{"compound": "Ta5V5N12", "space_group": "P321", "method": "DFT-PBEsol", "density of states within about 0.4 eV of the Fermi level [states/eV per atom]": 0.329, "spin polarisation near the Fermi level [%]": 49.84, "largest spin moment on one atom [μB]": 0.721}
{"compound": "MnVO4", "space_group": "Cmmm", "method": "DFT-PBE", "remark": "doubtful: it includes the strain energy of another functional's geometry", "energy of formation [eV/atom]": -2.00}
{"compound": "FeCo2Ni3", "space_group": "C2/m", "system": "pressure: 20 GPa", "method": "DFT-PBEsol", "lattice constant a [Å]": 7.702, "lattice constant b [Å]": 3.361, "lattice constant c [Å]": 4.828, "density [g/cm³]": 9.885, "mean distance to the nearest neighbour [Å]": 2.372, "shortest distance from Ni to its first shell of neighbours [Å]": 2.375}
{"compound": "WMoO6", "space_group": "P4/mmm", "system": "P4/mmm order with 67% unlike pairs", "method": "DFT-r2SCAN", "volume [Å³/atom]": 13.7}
{"compound": "Sn3Ge5", "space_group": "Pm", "system": "-0.5% biaxial strain in the (001) plane", "method": "DFT-r2SCAN", "density of states within about 0.2 eV of the Fermi level [states/eV per atom]": 0.083, "energy relative to the unstrained cell [meV/atom]": 0.641, "mean in-plane stress, positive in tension [GPa]": -0.614}
{"compound": "wurtzite-derived ZnSiN2", "system": "uniaxial strain ε = +1.5% along [100]", "method": "r²SCAN+rVV10", "calculated band gap [eV]": 3.79}
{"compound": "In3SbS2Se4", "space_group": "Cm", "method": "DFT (LDA)", "calculated smallest direct gap [eV]": 0.567}
{"compound": "SiC", "space_group": "P3m1", "system": "uniaxial strain ε = +1% along [0001]", "method": "DFT-PBEsol", "mean electron mass [m_e]": 0.35, "experimental value": "unstrained SiC (phase not stated): electron mass 0.6 m_e (mean value)"}
{"compound": "CdNi2Cl6", "system": "sheet", "method": "SCAN", "remark": "doubtful: it includes the strain energy of another functional's geometry", "energy of formation [eV/atom]": -1.17}
{"compound": "In2PSb", "space_group": "P-4m2", "method": "DFT (LDA)", "bulk modulus [GPa]": 56}
{"compound": "PbV3O8", "space_group": "Cmmm", "method": "PBE+U", "net moment [μB/atom]": 0.24}
{"compound": "Eu4NiGa12", "space_group": "Im-3m", "method": "PBE+U", "lattice constant a [Å]": 8.860}
{"compound": "Ge2N2O", "space_group": "Cmc2_1", "system": "uniaxial strain ε = -1.2% along [001]", "method": "PBE+D3", "mean electron mass [m_e]": 0.33}
{"compound": "Ta2Al3C4", "space_group": "P6_3/mmc", "method": "DFT-PBEsol", "density of states within about 0.4 eV of the Fermi level [states/eV per atom]": 0.135, "shear modulus (Hill average) [GPa]": 155.0, "Young's modulus (Hill average) [GPa]": 378.2, "elastic constant C11 [GPa]": 446.5, "elastic constant C12 [GPa]": 154.1, "elastic constant C13 [GPa]": 122.9}
{"compound": "VMoP2", "space_group": "P-6m2", "method": "DFT-PBEsol", "density of states within about 0.2 eV of the Fermi level [states/eV per atom]": 0.786}
{"compound": "double perovskite Ba2FeMoO6", "space_group": "Fm-3m", "system": "+1.5% uniaxial strain along [111]", "method": "PET-OMat-S (machine-learned potential)", "volume [Å³/atom]": 14.1, "experimental value": "unstrained Ba2FeMoO6 (Fm-3m): volume 13.13 Å³/atom (diffraction)"}